an O vacancy in amorphous In-Ga oxide (In:Ga = 3:1), 180-atom sample no. 5 by HISS (remark: a learned potential made the glass; not checked against measurements; corrected for the glass's own relaxation) => E_CBM − ε(+2/0), each charge state in its own ground-state site -0.48 eV
HgSr [Pm-3m] by RPBE => cell parameter a 4.097 Å; vs experiment: a = 3.946 Å (Guinier powder X-ray diffraction)
a Si dangling bond (backed by three N) with added H near the interface of SiO2 on Si3N4 (model 2), 2.3 Å into the amorphous Si3N4 from interface 1 by HSE (remark: one site in one model; shallow levels aren't counted; a lower structure may be missing) => stable charge state across the a-Si3N4 band gap 0.00 e
adsorbed O atom on amorphous Al2O3 (7.2 OH/nm²), adsorbate density 0.90 nm^-2 by RPA+rSE@PBEsol//r2SCAN+rVV10 (remark: not checked against measurements; one small patch, and a learned potential made the glass; the surface is metastable, as it has a lower form; at best metastable, as a reacted form is lower in r2SCAN+rVV10; a bond of the surface opens) => E_slab+ads − E_slab − E_ads,free -1.78 eV
a free-standing (001) film of 6 cation layers cut from polar orthorhombic (Pca21) ZrO2, polar axis c, with 2 × (O replaced by NH) on each face per 27 Å² cell, faces named by its polarization as cut by HSE06 on r2SCAN+rVV10 geometries (remark: not checked against measurements; the film left that phase as it relaxed, and what it became depends on the search; sensitive to the arrangement of H) => E_vac(P+ face) − E_vac(P− face) 0.00 eV
uncovered Ir(111) surface, reaction MoO2Cl2 → MoO2Cl* + Cl* (dissociative adsorption), in-plane supercell area 1.02 nm² by rev-vdW-DF2//r2SCAN+rVV10 (remark: not checked against measurements) => reaction energy relative to the separated reactants -2.02 eV, reaction energy for the lowest-energy site found, from separated reactants to product -2.07 eV
Rh [Fm-3m], freestanding [100]-oriented nanowire, 0.98 nm in diameter,, 21 atoms per unit cell by PBEsol on rescaled r2SCAN geometries (remark: functionals differ widely on its moments) => density of states at the Fermi level 1.52 states/(eV atom)
gaseous SbOCl2, name: dichlorooxoantimony by ωB97M-V without VV10//ωB97X-D3(BJ) => dipole moment 2.67 D